| Compound | Symmetry | System | Theory | Remark | Result | measured |
|---|---|---|---|---|---|---|
| Sr$_{2}$Cu$_{4}$GeAs$_{3}$ | P$\bar{4}$m2 | neutral Sr vacancy defect, vs. pure elements, 30 atoms/cell | MACE-MPA-0 (machine-learned potential) | - | defect formation energy 3.27 eV | - |
| InFeF$_{3}$ | Pm$\bar{3}$m | Rh dopant on a Fe site, 1 in every 7 substituted | PBEsol | doubtful | lattice constant a 4.158 Å; mean distance from the doped site to its 6 nearest neighbours 2.303 Å; change in volume per atom 1.826 % | - |
| SrWO$_{4}$ (strontium tungsten oxide) | - | (010) thin film, ca. 12 Å thick, in the ordered crystal's own setting, outermost O sites occupied by Se | PBEsol | - | ionization potential 5.66 eV | - |
| 16H polytype of cadmium diiodide | P6$_{3}$mc | 2D sheet, 3-layer | HSE12s | - | electron affinity 3.68 eV | - |
| Rh8CoNi | P2/m | - | optB88-vdW | - | net moment 0.26 μB per atom | - |
| Al$_{8}$PAs$_{5}$Sb$_{2}$ | Cm | neutral Al vacancy defect (site 3 of 8), vs. pure elements, 32 atoms/cell | r2SCAN | - | defect formation energy 4.36 eV | - |
| BaMn2PAs | I4mm | - | PBEsol | - | lowest optical phonon at the zone centre (negative if imaginary) 100.6 cm⁻¹ | - |
| Ti4RuNi3Si4 | Pm | Bi substituting for Si (site 4 of 4), 1 in 8 | r2SCAN+rVV10 | - | substitution energy 2.48 eV | - |
| KNa$_{2}$VSe$_{4}$ | - | (100) thin film, ca. 11 Å thick, in the ordered crystal's own setting | LDA | - | calculated band gap 0.87 eV | - |
| ordered Mg₀.₂₅Zn₀.₇₅Se₀.₁₂₅S₀.₁₂₅Te₀.₇₅ | Cm | - | HSE12 | - | calculated band gap 2.52 eV | - |
| In5Ga2As7 | R3m | - | HSE06 | - | energy of formation -0.36 eV per atom | - |
| kesterite-type CZGeS | - | Sn dopant on a Ge site, 1 in every 4 substituted | r2SCAN | - | calculated widest gap near the Fermi level 0.881 eV; calculated gap between filled and empty levels 0.881 eV | undoped Cu2ZnGeS4 (I-4): band gap 2.11 eV (10 K, optical transmission) |